Calculations on 2H-WS2 with rev-vdW-DF2 yield a mean electron mass of 0.53 electron masses.
With SevenNet-0 (machine-learned potential), we obtain for ordered TiGe0.5Si1.5 (C2) (shear strain of +0.75% between the [100] and [010] directions) an energy relative to the unstrained cell of 0.134 meV/atom and a shear stress of 0.388 GPa.
With PBE, we obtain for La2FeSiO6 (P-1) (remark: not the ground state) a net moment of 0.40 μB per atom.
With PBEsol, we obtain for Mo3Ti4N7 (C2/m) a mean distance from the Mo site to its 6 nearest neighbours of 2.172 Å.
Calculations on RhTe2 (Pnnm) (+1% [010] uniaxial strain) with PET-OMat-S (machine-learned potential) yield a volume of 24.5 Å³ per atom. In experiments on unstrained RhTe2 (Pa-3), the volume is 22.27 Å³/atom (diffraction).
Calculations on La3FeAl2O9 (P4/mmm) (under biaxial strain of +2% in the (110) plane) with SevenNet-0 (machine-learned potential) yield an energy relative to the unstrained cell of 9.561 meV/atom and a mean in-plane stress, positive in tension of 6.529 GPa.
With revPBE, we obtain for MnCo3 (R-3m) (under biaxial strain of -1.5% in the (0001) plane, other dimensions fixed) a density of states within about 0.2 eV of the Fermi level of 1.152 states/eV per atom, a mean Fermi velocity of 2.862 10⁵ m/s, a spin polarisation near the Fermi level of -39.03 % and a largest spin moment on one atom of 2.763 μB. Experiment gives unstrained Co0.75Mn0.25 (alloy, Fm-3m) an ordered moment of 0.6 μB (for Co, average moment).
With optB88-vdW, we obtain for InVS2Se2 (P-6m2) (remark: doubtful: it includes the strain energy of another functional's geometry) an energy of formation of -0.49 eV per atom.
Calculations on Al3BN4 (Pm) with PBEsol yield a mean electron mass of 0.39 electron masses.
With PBEsol+U, we obtain for RuVO4 (Cmmm) (under biaxial strain of -0.5% in the (001) plane) a density of states within about 0.2 eV of the Fermi level of 0.582 states/eV per atom, an energy relative to the unstrained cell of 0.860 meV/atom and a mean in-plane stress, positive in tension of -1.914 GPa.
Calculations on CrNbMo2C2 (P3m1) with PET-OMat-S (machine-learned potential) yield a lowest optical phonon at the zone centre (negative if imaginary) of 72.46 cm⁻¹.
With PBE, we obtain for TaNbSe3 (P21/m) (-3% [010] uniaxial strain) a density of states within about 0.2 eV of the Fermi level of 0.403 states/eV per atom, an energy relative to the unstrained cell of 7.900 meV/atom and a uniaxial stress, positive in tension of -4.329 GPa.
Calculations on SnSSe (P3m1) (+2.4% [1-100] uniaxial strain, lateral dimensions fixed) with PBEsol+D3 yield a calculated smallest direct gap of 0.779 eV.
Calculations on zincblende ZnS (under biaxial strain of +1.2% in the (001) plane) with r2SCAN yield a hole mass (harmonic mean over directions) of 0.391 m_e. Experiment gives unstrained ZnS (zincblende, F-43m) a hole mass of 0.59 m_e (300 K).
With PBE, we obtain for Ruddlesden-Popper Sr3Fe2O6 (I4/mmm) (under biaxial strain of +1.2% in the (110) plane) a net moment of 0.79 μB per atom.
Calculations on cubic BaTiO3 (Pm-3m) (+1% uniaxial strain along [110]) with PBEsol yield a lowest optical phonon at the zone centre (negative if imaginary) of -218.3 cm⁻¹.